Compound, Symmetry, Case, Theory, Remark, Result, experimental value
AuCd-type MoPt, -, -, SevenNet-0 (machine-learned potential), -, V/N 15.5 Å3/atom, -
ordered InP₀.₆As₀.₄, C2, -, GFN1-xTB (tight binding), without LO-TO splitting, ω_max(Γ) 342 cm^-1, -
Ca₄Au₂O, P2₁/m, -, DFT-PBEsol, -, V/N 25.4 Å3/atom, -
Si₃O₄, Pbam, -, DFT-PBEsol, -, polycrystalline shear modulus in the Voigt-Reuss-Hill approximation 108.4 GPa; E_VRH 263.0 GPa; Poisson's ratio (Voigt–Reuss–Hill average) 0.213; polycrystalline longitudinal elastic wave velocity vl 9.213 km s⁻¹; shear sound speed (polycrystalline) 5.562 km s⁻¹; Debye temperature from elastic constants 848.7 K, -
L10 FePt, P4/mmm, +1.5% shear strain between [110] and [001], TM, -, N(E) within ~0.2 eV of EF 0.611 states/eV per atom; mean magnitude of the group velocity on the Fermi surface 5.326 10⁵ m/s; spin polarization P close to the Fermi level -39.03 %; highest spin moment of any atom 2.936 Bohr magnetons; ΔE vs. the undeformed cell 1.225 meV per atom; shear component of the stress tensor 1.919 GPa, "FePt (P4/mmm): ordered moment 2.8 μB (for Fe, by neutron diffraction, on a bulk sample)"
Hg2Zn4S3Se3, P3m1, -, Stillinger-Weber (force field), -, V/N 23.0 Å3/atom, -
ordered Cs₁.₅Rb₀.₅Se, Ibam, -, DFT (LDA), -, calculated band-gap energy 1.53 eV, -
Fe₃IrN, Pm3̄m, -, DFT-PBEsol, -, a-axis length 3.767 Å; ρ 11.61 g cm⁻³; ⟨dNN⟩ 2.040 Å, -
Ag₂SiS₃, Cc, -, DFT-r2SCAN, -, V/N 21.1 Å3/atom, -
In₃AuAl₃Ge₂, P6̄2m, -, MACE-MPA-0 (machine-learned potential), -, bulk modulus B0 57 GPa, -
NbCdI₄, C2/m, -, TASK, "doubtful: a missing or small moment may come from starting with too little spin, or none", N(E) within ~0.2 eV of EF 0.758 states/eV per atom, -
MnRuGe, P6₃/mmc, on the lattice of MnCoGe, DFT-r2SCAN, -, N(E) within ~0.2 eV of EF 0.429 states/eV per atom; spin polarization P close to the Fermi level 22.40 %; highest spin moment of any atom 3.573 Bohr magnetons, -
Sb₄Te₄Se₃S, P1, "-3% uniaxial strain along [010], other dimensions held", DFT-HSE06, -, calculated band-gap energy 0.00 eV, -
Ag₂Cu₂O₃, I4₁/amd, at 3 GPa, WC, doubtful, net magnetization 0.00 μB per atom, -
BaAgGa₆, P4/mmm, -, DFT-r2SCAN, doubtful, N(E) within ~0.2 eV of EF 0.311 states/eV per atom, -
Ir₇Hg, Fm3̄m, "-1.5% biaxial strain in the (111) plane, other dimensions held", DFT-r2SCAN, -, ⟨dNN⟩ 2.723 Å; minimum distance from Hg to its nearest neighbors 2.723 Å; maximum distance from Hg to its first-shell neighbors 2.751 Å, -
Ga₂B₃NAs₄, R3m, -, DFT-r2SCAN, -, N(E) within ~0.2 eV of EF 0.063 states/eV per atom, -
Ti₂Co₈Zn₃InGa₂, I4/mmm, -, PET-OMat-S (machine-learned potential), without LO-TO splitting, ω_max(Γ) 293 cm^-1, -
LiAgIn2Se4, I-4, -1% biaxial strain in the (100) plane, DFT-r2SCAN, -, calculated minimum vertical band gap 1.283 eV, -
MgZn5S6, C222, -1% uniaxial strain along [001], DFT-PBEsol, -, calculated band-gap energy 2.22 eV, -
fcc Sn, -, -, DFT-r2SCAN, -, N(E) within ~0.2 eV of EF 0.503 states/eV per atom; mean magnitude of the group velocity on the Fermi surface 15.73 10⁵ m/s, -
Hf2TiSi2, C2/m, -, r2SCAN+rVV10, doubtful: it includes the strain energy of another functional's geometry, enthalpy of formation -0.74 eV/atom, -
MnAl₂, P4/mmm, -, DFT (LDA), doubtful, V/N 14.9 Å3/atom, -
chalcopyrite CuAlTe₂, -, -, B3LYP, -, calculated band-gap energy 2.52 eV, band gap 2.06 eV